- copper rhodium tin sulfide (CuRhSnS4) (Imma, No. 74): r²SCAN bulk modulus 96 GPa
- WOSe2 (P4/mbm), (210) surface: r2SCAN+rVV10 surface energy 0.82 J/m2
- thulium nickel germanide (TmNiGe3) (Cmmm, No. 65): r²SCAN formation energy -0.57 eV/atom
- Si(111) terminated with 2/3 CH3 and 1/3 I under +3% strain: GGA-PBEsol (remark: counted from the hydrogen-terminated face) added surface stress -0.261 N/m
- tantalum oxytrifluoride (Cmcm, No. 63), (100) facet: r2SCAN+rVV10 surface energy 0.23 J/m2
- K2ZnF4 (I4/mmm): r²SCAN net magnetic moment 0.00 μB/atom
- complex of 3-fold coordinated N with neighboring Sn and Nb in HfO2 for Δμ(O) = −3 eV: VASP (PBEsol, Makov-Payne) depth of the first electron 0.604 eV, optical depth of the first electron 1.22 eV, correlation energy U -0.00346 eV
- antiperovskite CdNi3N, (111) facet, nonmagnetic calculation: GGA-PBE surface energy 1.38 J/m2
- ZnGaON (P3m1): HSE net magnetic moment 0.00 μB/atom
- CsBaPtAu (P21/m): GGA-PBE net magnetic moment 0.00 μB/atom
- Ba3Sb2O3 (R-3, No. 148): r²SCAN formation energy -1.87 eV/atom
- potassium iodide (P63/mmc, No. 194): r2SCAN+rVV10 net magnetic moment 0.00 μB/atom
- Y2Co intermetallic (I4/mcm, No. 140), (211) facet, nonmagnetic calculation: GGA-PBE work function 2.88 eV
- Ba5Pd3Sn2 (Cmcm), (010) surface: r2SCAN+rVV10 work function 2.07 eV
- erbium iron silicide (ErFe2Si2) (I4/mmm, No. 139): r²SCAN (remark: 4f moments left out) net magnetic moment 0.99 μB/atom
- zinc sulfide (ZnS3) (P-421m, No. 113): r²SCAN volume 26.1 Å³/atom
- BaThO3 (Pnma), (010) surface: r2SCAN+rVV10 surface energy 1.15 J/m2
- In2O3: In2O3 with 4 F added and 1 O removed, in charge state −1, structure cedeb5: our DFT code (PBEsol) energy from the start 0.62 eV
- BCl3, 200 °C: PySCF (B3LYP, small basis) saddle energy on oxide 0.41 eV, reaction energy on oxide -0.56 eV, log10 of the exposure that coats the hole, in Pa·s 3.24
- CsIn3Br4 (Pmmn), (111) surface: r2SCAN+rVV10 surface energy 0.19 J/m2
- beta-NaFeO2-type zinc germanium nitride: HSE06+D3 volume 11.1 Å³/atom; vs expt.: volume = 11.40 Å³/atom (diffraction)
- thorium cobalt gallium germanide (ThCo2GaGe) (I4mm, No. 107): r²SCAN largest atomic moment 1.31 μB, magnetisation 0.00 T, size of the spin polarisation at Fermi level 0.0 %, lead of parallel spins over the best other order -31.5 meV per magnetic atom
- ThRu intermetallic (Pm-3m, No. 221): r2SCAN+rVV10 formation energy -0.32 eV/atom; vs expt.: ThRu (orthorhombic, Cmcm): formation enthalpy = -121.8 kJ/mol (298 K)
- La2C2Te (C2/m, No. 12): r²SCAN net magnetic moment 0.00 μB/atom